{"compound": "Li₃MnCuP₂", "space_group": "P4/nmm", "method": "r2SCAN", "average volume per atom [Å³/atom]": 14.0}
{"compound": "Si4P3H7", "space_group": "R3", "method": "r2SCAN", "average volume per atom [Å³/atom]": 16.6}
{"compound": "Cu3HgS3", "space_group": "Pm", "method": "r2SCAN", "average volume per atom [Å³/atom]": 19.6}
{"compound": "AuVS₂", "space_group": "R3̄m", "experiment": "AuVS2 (P63/mmc): volume = 16.49 Å³/atom (diffraction)", "method": "r2SCAN", "average volume per atom [Å³/atom]": 18.9}
{"compound": "Ba8Ni", "space_group": "I-4m2", "method": "r2SCAN", "average volume per atom [Å³/atom]": 59.7}
{"compound": "Li₃Ga₂I₆", "space_group": "P3̄1m", "method": "r2SCAN+rVV10", "average volume per atom [Å³/atom]": 34.9}
{"compound": "Ba₅Nb₄O₁₅", "space_group": "P3̄m1", "experiment": "volume = 14.28 Å³/atom (298 K, diffraction)", "method": "r2SCAN", "average volume per atom [Å³/atom]": 14.4}
{"compound": "Ta3W4Mo2As", "space_group": "P4/nmm", "method": "r2SCAN", "average volume per atom [Å³/atom]": 16.4}
{"compound": "BaYMn2O6", "space_group": "C2/m", "experiment": "BaYMn2O6 (P2): volume = 11.58 Å³/atom (diffraction)", "method": "r2SCAN", "average volume per atom [Å³/atom]": 11.5}
{"compound": "AgAuS", "space_group": "Fddd", "method": "r2SCAN+rVV10", "average volume per atom [Å³/atom]": 20.5}
{"compound": "InTeI", "space_group": "P21/c", "experiment": "volume = 38.96 Å³/atom (diffraction)", "method": "r2SCAN+rVV10", "average volume per atom [Å³/atom]": 39.0}
{"compound": "LiAlSn₅", "space_group": "Imm2", "method": "r2SCAN", "average volume per atom [Å³/atom]": 29.5}
{"compound": "Lu₂Au₂Al", "space_group": "P4/mbm", "method": "r2SCAN", "average volume per atom [Å³/atom]": 21.3}
{"compound": "TiMoAs", "space_group": "P6̄2m", "method": "r2SCAN", "average volume per atom [Å³/atom]": 15.5}
{"compound": "K₂BaS₂", "space_group": "P3̄m1", "method": "r2SCAN", "average volume per atom [Å³/atom]": 32.8}
{"compound": "K₃CrO₄", "space_group": "I4̄2m", "method": "r2SCAN", "average volume per atom [Å³/atom]": 18.2}
{"compound": "AgTi₂S₄", "space_group": "C2/m", "method": "r2SCAN", "average volume per atom [Å³/atom]": 19.1}
{"compound": "KFeBr₄", "space_group": "Pnma", "method": "r2SCAN+rVV10", "average volume per atom [Å³/atom]": 33.6}
{"compound": "Tl₂TeBr₂Cl₄", "space_group": "I4/m", "method": "r2SCAN+rVV10", "average volume per atom [Å³/atom]": 29.4}
{"compound": "Ca2CoSiO6", "space_group": "P21/c", "method": "r2SCAN+U", "average volume per atom [Å³/atom]": 9.7}
{"compound": "K2W3Mo3Te6", "space_group": "Pm", "system": "no spin", "method": "r2SCAN+rVV10", "average volume per atom [Å³/atom]": 39.4}
{"compound": "K₂MgC₄", "space_group": "P4₂/nnm", "method": "r2SCAN", "average volume per atom [Å³/atom]": 21.9}
{"compound": "BaFeO₂F", "space_group": "P4/mmm", "method": "r2SCAN", "average volume per atom [Å³/atom]": 13.2}
{"compound": "Be₃B₂O₆", "space_group": "C2", "method": "r2SCAN", "average volume per atom [Å³/atom]": 6.9}
{"compound": "LaAgTiO₄", "space_group": "P4/nmm", "experiment": "volume = 13.31 Å³/atom (diffraction)", "method": "HSE06", "average volume per atom [Å³/atom]": 13.3}
{"compound": "Zr₂Cu₆P₅", "space_group": "R3̄m", "method": "r2SCAN", "average volume per atom [Å³/atom]": 15.0}
{"compound": "SiBO3F", "space_group": "R3", "method": "r2SCAN", "average volume per atom [Å³/atom]": 27.8}
{"compound": "Li₂Se", "space_group": "P6₃mc", "experiment": "Li2Se (Fm-3m): volume = 18.05 Å³/atom (diffraction)", "method": "r2SCAN", "average volume per atom [Å³/atom]": 17.7}
{"compound": "Na₅Fe₂OsO₈", "space_group": "P1̄", "method": "r2SCAN", "average volume per atom [Å³/atom]": 10.9}
{"compound": "La₂Cu₂O₅", "space_group": "Pbam", "experiment": "volume = 12.44 Å³/atom (10 K, diffraction)", "method": "PBE", "average volume per atom [Å³/atom]": 12.7}
{"compound": "Sr₂Fe₄Cr₂O₁₁", "space_group": "P1", "method": "r2SCAN+U", "average volume per atom [Å³/atom]": 13.3}
{"compound": "K2PdAs2", "space_group": "Cmcm", "method": "PBE", "average volume per atom [Å³/atom]": 29.2}